Simulation summary

Compound & Space group & System & Method & Remark & V/N [Å3/atom] & observed \\
\hline
Ni$_{2}$CoFe$_{3}$ & P3m1 & - & DFT (PBEsol) & - & 10.5 & - \\
tetrasodium orthosilicate & P$\bar{1}$ & -1% uniaxial strain along [010] & PET-OMat-S (machine-learned potential) & - & 13.1 & unstrained Na4SiO4 (P-1): volume = 12.71 Å³/atom (diffraction) \\
rock-salt magnesium selenide & - & - & r²SCAN+D3(BJ) & - & 20.1 & - \\
Bi$_{2}$Sb$_{2}$S$_{3}$Te$_{3}$ & R3m & +1% biaxial strain in the (001) plane & SevenNet-0+D3(BJ) (machine-learned potential) & - & 28.5 & - \\
Ga$_{4}$P$_{2}$AsSb & Amm2 & -1.5% uniaxial strain along [100] & SevenNet-0 (machine-learned potential) & - & 23.2 & - \\
titania & P3$_{1}$21 & at 5 GPa & PET-OMat-S (machine-learned potential) & - & 14.3 & TiO2 (P42/mnm) at ambient pressure: volume = 10.39 Å³/atom (diffraction) \\
BiTl & Pm$\bar{3}$m & - & PET-OMAD-S (machine-learned potential) & - & 29.4 & - \\
PbSiCSn & R3m & at 3 GPa & rev-vdW-DF2 & - & 20.0 & - \\
Y2Al3B3N8 & Pm & - & DFT (PBEsol) & - & 10.1 & - \\
TaInSe$_{4}$ & P$\bar{6}$m2 & at 2 GPa & PBE+D3(BJ) & - & 21.7 & - \\
In4SbP3 & P-43m & +1.6% biaxial strain in the (001) plane & DFT-LDA & - & 27.2 & - \\
NiPd & R$\bar{3}$m & +1.5% biaxial strain in the (0001) plane & SevenNet-0 (machine-learned potential) & - & 13.7 & - \\
ordered CuTe$_{0.5}$Se$_{0.5}$ & P$\bar{6}$m2 & -3% biaxial strain in the (0001) plane & MACE-MPA-0 (machine-learned potential) & doubtful: it relaxed to a cell whose proportions differ from the given one's by over 8% & 18.8 & - \\
Hg$_{2}$BeS$_{2}$Se & P3m1 & - & MACE-MPA-0 (machine-learned potential) & - & 23.3 & - \\
Mo$_{2}$W$_{2}$Nb & Cm & +2.4% biaxial strain in the (001) plane & DFT (r2SCAN) & - & 16.6 & - \\
SnPbBa$_{2}$O$_{6}$ & P4/mmm & -1.5% biaxial strain in the (001) plane & DFT (PBEsol) & - & 14.6 & - \\
antiperovskite RhFe$_{3}$N & - & - & MACE-MPA-0 (machine-learned potential) & - & 11.5 & - \\
Sn$_{2}$Cu$_{3}$Ag$_{3}$ & Pm & +1% biaxial strain in the (001) plane & PET-OMat-S (machine-learned potential) & - & 17.2 & - \\
SnCu & P6/mmm & +2.4% biaxial strain in the (0001) plane & DFT-LDA & - & 18.5 & unstrained SnCu (P63/mmc): volume = 19.33 Å³/atom (diffraction) \\
ordered W$_{0.75}$Mo$_{0.25}$S$_{2}$ & Imm2 & -3% uniaxial strain along [100] & GFN1-xTB (tight binding) & - & 16.8 & - \\
B$_{2}$AlAs$_{3}$ & P3m1 & - & DFT (PBEsol) & - & 16.3 & - \\
GaIn$_{5}$P$_{6}$ & P3m1 & +0.75% uniaxial strain along [0001] & GFN1-xTB (tight binding) & - & 25.9 & - \\
Al$_{2}$Ga$_{5}$P$_{2}$As$_{5}$ & R3m & +3% uniaxial strain along [1-100] & DFT (PBE) & - & 23.2 & - \\
hexagonal gallium(III) nitride & - & +2.4% biaxial strain in the (0001) plane & Stillinger-Weber (force field) & - & 11.8 & unstrained GaN (P63mc): volume = 11.52 Å³/atom (diffraction) \\